| Formula | Space group | System | Functional | Remark | Result | observed |
|---|---|---|---|---|---|---|
| ordered Sc0.5Al0.5N | Cm | - | LAK | - | energy of formation -1.59 eV per atom | - |
| Pt8 Ta1 Zr1 | Cmmm | - | DFT-LDA | - | volume 15.4 Å³ per atom | - |
| Ag1 Cu1 | P2_1/m | - | MACE-MPA-0 (machine-learned potential) | - | lowest optical phonon at the zone centre (negative if imaginary) 46.56 cm⁻¹ | - |
| O4 Pb3 | Pbam | under 6 GPa | GGA-PBEsol | - | calculated band gap 0.77 eV | O4 Pb3 (red lead, P42/mbc) at ambient pressure: band gap = 2.25 eV |
| Bi3 O1 | P6_3/mcm | - | TM | doubtful | density of states within about 0.2 eV of the Fermi level 0.299 states/eV per atom | - |
| Ca1 In1 Si1 | P6_3/mmc | under 2 GPa | GGA-PBEsol | - | volume 21.4 Å³ per atom | - |
| F2 Ni1 S2 | C2/m | - | HSE06 hybrid DFT | - | calculated band gap 0.00 eV | - |
| Pb1 S8 Sr1 W2 | I-4 | - | evGW0@r2SCAN | - | calculated band gap 2.24 eV | - |
| Au2 Ga1 Pt1 Sc4 | R-3m | - | HSE06 hybrid DFT | - | energy of formation -0.95 eV per atom | - |
| Cu2Co2In3Sn | Pmm2 | - | GGA-PBEsol | - | volume 16.5 Å³ per atom | - |
| enargite-type Cu3PSe4 | - | +3% strain along the [100] axis, no transverse cell relaxation | GW (G₀W₀@r2SCAN) | doubtful: the result may owe much to the strain of another method's geometry | calculated band gap 0.52 eV | unstrained Cu3PSe4 (Pmn21): band gap = 1.35 eV (optical band gap) |
| Hf3InN2 | P63/mmc | at 16 GPa | r2SCAN meta-GGA | - | density of states within about 0.4 eV of the Fermi level 0.379 states/eV per atom | - |
| C18H12N2Se2 | P-1 | - | HISS | doubtful: the result may owe much to the strain of another method's geometry | density of states within about 0.4 eV of the Fermi level 0.051 states/eV per atom | - |
| Al3 Cu1 Mo2 | P4/mmm | (001) plane strained biaxially by -2% | r2SCAN meta-GGA | - | lattice constant a 3.216 Å; lattice constant c 8.368 Å; density 6.454 g/cm³; mean distance to the nearest neighbour 2.626 Å; shortest distance from Mo to its first shell of neighbours 2.556 Å; longest distance from Mo to its first shell of neighbours 2.906 Å | - |
| Al4 As3 Ga2 P3 | Pm | (001) plane strained biaxially by -1% | r2SCAN meta-GGA | - | hole mass (harmonic mean over directions) 0.268 m_e; energy relative to the unstrained cell 2.547 meV/atom; mean in-plane stress, positive in tension -1.909 GPa | - |
| Fe2 N1 S3 | C2/m | C2/m ordering, 50% unlike pairs | HSE06 hybrid DFT | doubtful: it includes the strain energy of another functional's geometry | energy of formation 0.02 eV per atom | - |